DFT results

B2 ruthenium monoaluminide in Pm-3m, No. 221 by r²SCAN+rVV10 → average volume per atom 13 Å³ per atom [measured: volume = 13.39 Å³/atom (diffraction)]
Fe5Co3 in Im-3m by DFT (PBEsol) → average volume per atom 11 Å³ per atom